RbCdAuS2 (Pcca): theory against experiment

Volume: calculated: DFT (PBEsol) 26.72 Å³/atom; DFT (PBE) 29.1 Å³/atom; PET-MAD-S 1.6 (machine-learned potential) 27.63 Å³/atom; r2SCAN+rVV10 26.62 Å³/atom; DFT (r2SCAN) 27.72 Å³/atom; hybrid DFT (HSE06) 28.59 Å³/atom | lab: 27.03 Å³/atom (diffraction)